At the r2SCAN level, the (110) surface of YSc4 in I4/m (10.4 Å film) shows an average DOS within approximately ±0.2 eV of the Fermi level of 1.911 states/eV per atom.
According to HSE06, ScAlO3 perovskite in Pnma has a lattice parameter a of 5.212 angstrom, a unit cell dimension b of 7.209 angstrom, a unit cell dimension c of 4.923 angstrom, a ρ of 4.306 g/cm^3, a mean nearest-neighbour distance of 1.923 angstrom and a mean separation ⟨d⟩ between scandium and its 8 closest neighbors of 2.269 angstrom. In experiments on ScAlO3 (Pnma), a = 5.232, b = 7.205, c = 4.937 Å (283 K, diffraction, on the paper's own axes) and the density is 4.28 g/cm³ (perovskite).